With GGA-PBEsol, we obtain for MgGeP2 (space group I-42d) an elastic constant C44 of 44.56 GPa, a Poisson's ratio (Hill average) of 0.308, a longitudinal speed of sound in a polycrystal of 6.021 km/s, a transverse speed of sound in a polycrystal of 3.173 km/s and an elastic Debye temperature of 377.4 K. Calculations on VTiAs (space group P4/nmm) with MACE-MPA-0 (machine-learned potential) yield an elastic constant C44 of 34.12 GPa, a Poisson's ratio (Hill average) of 0.325, a longitudinal speed of sound in a polycrystal of 5.579 km/s, a transverse speed of sound in a polycrystal of 2.839 km/s and an elastic Debye temperature of 380.6 K. Experiment gives Nb2NaKO6 (alloy, Amm2) a Debye temperature of 513.1 K (from elastic constants, ultrasonic interferometry at 2.7-10.8 GPa). Calculations on Nb2NaKO6 (space group R3m) with SevenNet-l3i5 (machine-learned potential) yield an elastic constant C44 of 11.05 GPa, a highest zone-centre vibration of the computed cell of 883.4 cm⁻¹, a Poisson's ratio (Hill average) of 0.412, a longitudinal speed of sound in a polycrystal of 5.863 km/s, a transverse speed of sound in a polycrystal of 2.268 km/s and an elastic Debye temperature of 322.7 K. With MACE-MPA-0 (machine-learned potential), we obtain for Cu8Cr (space group I4/mmm) an elastic constant C44 of 78.31 GPa, a Poisson's ratio (Hill average) of 0.353, a longitudinal speed of sound in a polycrystal of 4.676 km/s, a transverse speed of sound in a polycrystal of 2.231 km/s and an elastic Debye temperature of 322.9 K. With PET-OMat-S (machine-learned potential), we obtain for Al3CuNiPt (space group P4mm) an elastic constant C44 of 89.22 GPa and a Poisson's ratio (Hill average) of 0.371. Calculations on Sn3P4 (space group P-43m) with GGA-PBEsol yield an elastic constant C44 of 37.97 GPa, a Poisson's ratio (Hill average) of 0.223, a longitudinal speed of sound in a polycrystal of 4.170 km/s, a transverse speed of sound in a polycrystal of 2.490 km/s and an elastic Debye temperature of 283.7 K. With SevenNet-l3i5 (machine-learned potential), we obtain for CsLiZnTe2 (space group P3m1) an elastic constant C44 of 10.20 GPa, a Poisson's ratio (Hill average) of 0.304, a longitudinal speed of sound in a polycrystal of 2.712 km/s, a transverse speed of sound in a polycrystal of 1.440 km/s and an elastic Debye temperature of 148.6 K. Calculations on Co2Ge2STe3 (space group R3m) with SevenNet-0 (machine-learned potential) yield an elastic constant C44 of 7.07 GPa, a Poisson's ratio (Hill average) of 0.422, a longitudinal speed of sound in a polycrystal of 2.720 km/s, a transverse speed of sound in a polycrystal of 0.998 km/s and an elastic Debye temperature of 119.5 K. Calculations on Pb2SiGe3 (space group P3m1) with PET-OMat-S (machine-learned potential) yield an elastic constant C44 of 21.49 GPa, a Poisson's ratio (Hill average) of 0.281, a longitudinal speed of sound in a polycrystal of 3.428 km/s, a transverse speed of sound in a polycrystal of 1.892 km/s and an elastic Debye temperature of 203.3 K. Calculations on PdAg2Mg6 (space group P-3m1) with MACE-MPA-0 (machine-learned potential) yield an elastic constant C44 of 14.88 GPa, a Poisson's ratio (Hill average) of 0.343, a longitudinal speed of sound in a polycrystal of 4.101 km/s, a transverse speed of sound in a polycrystal of 2.005 km/s and an elastic Debye temperature of 250.6 K. With PET-OMAD-S+D3(BJ) (machine-learned potential), we obtain for AlGaCu2Te4 (space group I-42m) an elastic constant C44 of 31.60 GPa, a Poisson's ratio (Hill average) of 0.340, a longitudinal speed of sound in a polycrystal of 3.903 km/s, a transverse speed of sound in a polycrystal of 1.924 km/s and an elastic Debye temperature of 217.1 K. With LDA, we obtain for GaBiO3 (space group R-3) an elastic constant C44 of 32.35 GPa, a Poisson's ratio (Hill average) of 0.243, a longitudinal speed of sound in a polycrystal of 3.543 km/s, a transverse speed of sound in a polycrystal of 2.066 km/s and an elastic Debye temperature of 282.6 K.